{"formula": "monoclinic EuZr(PO4)2", "sg": "C2/m", "xc": "r2SCAN+U, with Eu²⁺ and U = 5 eV", "r2SCAN+U band gap including 4f electrons [eV]": 2.29}
{"formula": "monoclinic Lu2U3O10", "sg": "C2/m", "xc": "r²SCAN", "maximum local moment m_max [Bohr magnetons]": 1.20, "Js [T]": 0.25, "modulus of the electron spin polarization P(EF) [%]": 100, "energy of the lowest non-ferromagnetic order relative to the ferromagnetic state [meV per magnetic atom]": 5}
{"formula": "γ-cesium tin tribromide", "xc": "r2SCAN+rVV10", "magnetization M [Bohr magnetons per atom]": 0.0}
{"formula": "monoclinic K2MnI4", "sg": "P21/m", "xc": "r2SCAN+U+rVV10", "volume per atom [Å3/atom]": 41}
{"formula": "orthorhombic Na2MnCl4", "sg": "Pbam", "xc": "r2SCAN+U", "ΔEf [eV/atom]": -1.9}
{"formula": "triclinic Li3La3Ir2O12", "sg": "P1", "xc": "r²SCAN", "volume per atom [Å3/atom]": 12}
{"formula": "hexagonal barium cobaltate", "xc": "r²SCAN", "remark": "the magnetic order is undecided", "maximum local moment m_max [Bohr magnetons]": 0.77, "Js [T]": 0.18, "modulus of the electron spin polarization P(EF) [%]": 100, "energy of the lowest non-ferromagnetic order relative to the ferromagnetic state [meV per magnetic atom]": 3, "measured": "ordered moment = 0.53 μB (hexagonal, chains of face-sharing CoO6 octahedra, for Co, neutron powder diffraction)"}
{"formula": "rhombohedral ZrW4C5", "sg": "R-3m", "xc": "GGA-PBE", "ΔEf [eV/atom]": -0.2}
{"formula": "monoclinic Si5As3H", "sg": "C2/m", "xc": "r2SCAN+rVV10", "magnetization M [Bohr magnetons per atom]": 0.0}
{"formula": "anti-Ruddlesden-Popper Sr4Sb2O", "sg": "I4/mmm", "xc": "r2SCAN+rVV10", "volume per atom [Å3/atom]": 30}
{"formula": "cubic RbCoCl3 (rubidium cobalt trichloride)", "sg": "Pm-3m", "xc": "r2SCAN+U", "volume per atom [Å3/atom]": 24}
{"formula": "Ba2SbAs", "sg": "P31m", "xc": "HSE", "theoretical minimum direct band gap [eV]": 1.07}